Simulation summary

At the r²SCAN+D3(BJ) level, NbWS2Se2 (space group P-6m2) shows a length of lattice vector a of 3.315 Å and a length of lattice vector c of 12.54 Å.
According to MACE-MPA-0 (machine-learned potential), rhombohedral ordered Mg0.8Cd0.2S (space group R3m, no. 160) has a K_0 of 55 GPa.
Experiment gives SiC (phase not stated) an ionisation energy of 6.5 eV (approximate value). According to DFT (r2SCAN), a sheet of hexagonal silicon carbide (space group P-6m2, no. 187) (thickness of 2 layers) (remark: doubtful) has an ionization potential (IP) of 4.95 eV.
At the DFT (LDA) level, a (100)-oriented surface of orthorhombic Ge2 Ni1 Ti1 (space group Pmn21, no. 31) (7.7 Å thick layer) (remark: doubtful: it includes the strain energy of another functional's geometry) shows a specific surface energy of 1.47 J/m^2.
At the r²SCAN+rVV10 level, the (001) surface of CrMnAlSb (space group P21) (5.0 Å film) shows an E_vac − E_F of 4.26 eV.
At the DFT-PBEsol level, a Cd substitutional on Al (next to 8 Al and 4 Cu) in tetragonal Al3 Cu2 (space group I4/mmm, no. 139) (1/15 substitution) shows a ΔE_sub of 0.63 eV.
At the DFT (LDA) level, a (110)-oriented surface of tetragonal Ge1 Si1 W1 (space group I4mm, no. 107) (11.5 Å thick layer) (remark: doubtful: it includes the strain energy of another functional's geometry) shows a specific surface energy of 2.33 J/m^2.
According to MACE-MPA-0+D3(BJ) (machine-learned potential), an Al substitutional on Si (site 1 of 2) in α-silicon nitride (1/12 substitution) has a ΔE_sub of 0.90 eV.
According to DFT-PBE, orthorhombic B4 C2 La1 (space group Amm2, no. 38) (remark: doubtful: the average over energy may be far from the value at the Fermi level itself, and can even change the other way) has a DOS within ~0.4 eV of E_F of 0.206 states/eV per atom.
At the DFT-PBE level, monoclinic C1 Hf2 N2 Zr1 (space group Pm, no. 6) shows a DOS within ~0.4 eV of E_F of 0.268 states/eV per atom.
According to DFT (r2SCAN), a neutral Pb vacancy (site 2 of 2) in Pb2SnTiO6 (space group R3m) (30-atom cell) has a calculated largest energy gap near the Fermi level of 3.120 eV and a calculated gap between the highest occupied and lowest unoccupied levels of 0.000 eV.
In the lab, In0.75Al0.25P (alloy, P63mc) shows a band gap of 2.05 eV (nanostructure, 300 K, cathodoluminescence). According to HSE06@PBE, tetragonal ordered In0.75Al0.25P (space group I-42m, no. 121) has a calculated band gap of 2.00 eV.
According to DFT (r2SCAN), a neutral Mg-on-Pr antisite in Mg2Pr (space group Fd-3m) (24-atom cell) has a largest atomic spin magnetic moment of 2.496 μ_B.
At the PET-OMAD-S (machine-learned potential) level, tetragonal Al2 Nb1 Ru1 (space group I-4m2, no. 119) (remark: without LO-TO splitting) shows a maximum zone-center phonon frequency (no LO-TO splitting) of 369 1/cm.
At the DFT-PBE level, a B substitutional on Si in cubic C3 Ge1 Si4 (space group P-43m, no. 215) (1/32 substitution) (remark: doubtful) shows a DOS within ~0.4 eV of E_F of 0.172 states/eV per atom.
According to DFT-PBE, a (110)-oriented surface of monoclinic lutetium pyrosilicate (space group C2/m, no. 12) (5.3 Å thick layer) has an average nearest-neighbor distance of 1.734 Å, an extent of the slab's atomic coordinates along the surface normal of 4.103 Å and a shortest nearest-neighbor distance of 1.629 Å.